First-principles data

HSEsol run on In3B2As5 [Imm2, orthorhombic] finished: volume = 21.0 Å³ per atom
SOGGA run on HfSn4S6Se4 [P3m1, trigonal] (remark: doubtful: the gap is so narrow that the bands may be inverted) finished: hole mass (harmonic mean over directions) = 0.248 m_e
GGA-PBEsol run on NbMoN [P31m, trigonal] finished: density of states within about 0.2 eV of the Fermi level = 0.646 states/eV per atom, shear modulus (Hill average) = 131.0 GPa, Young's modulus (Hill average) = 342.3 GPa, elastic constant C11 = 457.3 GPa, elastic constant C12 = 182.7 GPa, elastic constant C13 = 239.6 GPa
N12-SX run on Ga4P3As [P3m1, trigonal] finished: computed smallest direct gap = 1.951 eV
GGA-PBEsol run on YInGaAlN4 [Pm, monoclinic] (remark: without LO-TO splitting) finished: top optical phonon = 706 cm⁻¹
GGA-PBEsol run on weberite-type La3TaO7, -3% uniaxial strain along [010] finished: lowest optical phonon at the zone centre (negative if imaginary) = 55.95 cm⁻¹, mean electronic relative permittivity = 4.968, long-wavelength refractive index (mean over directions) = 2.229
r2SCAN+rVV10 run on ZrCrAu8 [P4/m, tetragonal], on the lattice of ZrTiAu8 (remark: doubtful) finished: spin polarisation near the Fermi level = 34.23 %
r²SCAN run on AuCuGa2O4 [P-6m2, hexagonal] (remark: without LO-TO splitting) finished: top optical phonon = 743 cm⁻¹
mBEEF run on Sr2Au2AsPO8 [Amm2, orthorhombic] finished: energy of formation = -1.99 eV per atom
GGA-PBEsol run on Co4ZrTaSi4 [Cmmm], +0.8% biaxial strain in the (001) plane (remark: without LO-TO splitting) finished: top optical phonon = 537 cm⁻¹
MACE-MPA-0 (machine-learned potential) run on HfTi3Ga2 [P-3m1, trigonal] finished: energy of formation = -0.40 eV per atom
r²SCAN run on LaPdSi [I41md], +2.25% uniaxial strain along [110], other dimensions held finished: mean distance to the nearest neighbour = 2.722 Å, shortest distance from La to its first shell of neighbours = 3.221 Å, longest distance from La to its first shell of neighbours = 3.351 Å
PET-OMAD-S+D3(BJ) (machine-learned potential) run on TiGeO4 [I-4m2, tetragonal], +2.4% biaxial strain in the (001) plane finished: volume = 11.1 Å³ per atom
GGA-PBEsol run on LiBaP [P-6m2, hexagonal] (remark: without LO-TO splitting) finished: top optical phonon = 388 cm⁻¹
HSEsol run on beta-Sn, +2.4% biaxial strain in the (100) plane, other dimensions held finished: computed band gap = 0.00 eV [experiment: unstrained Sn (I41/amd): band gap 0 eV (a metal, no gap)]
RS-DDH run on CuCNSe [P6_3mc, hexagonal] finished: computed smallest direct gap = 3.545 eV
HSE run on ZnCd5S4Te2 [P1, triclinic] finished: computed band gap = 1.40 eV
GGA-PBEsol run on Ba2Ga2O5 [C2/m, monoclinic] finished: mean electron mass = 0.34 electron masses
vdW-DF3-opt1 run on La3N2 [R-3m, rhombohedral] finished: computed band gap = 0.00 eV
N12 run on Sn2Pb3Si3 [Amm2, orthorhombic] finished: density of states within about 0.4 eV of the Fermi level = 0.261 states/eV per atom
GGA-PBEsol run on WN [Pm-3m], +2% biaxial strain in the (001) plane finished: resistivity times mean free path, ρλ (along c) = 11.14 10⁻¹⁶ Ω m², energy relative to the unstrained cell = 25.16 meV/atom, mean in-plane stress, positive in tension = 16.82 GPa
PBEsol+DMFT run on NbO2 [Cm, monoclinic] finished: computed band gap = 0.00 eV [experiment: NbO2 (I41/a): band gap 0.88 eV]
LDA run on AgHfVO5 [C2/c] (remark: doubtful) finished: mean electron mass = 1.10 electron masses
AM05 run on B3AlN3As [Amm2], at 1.5 GPa finished: volume = 8.9 Å³ per atom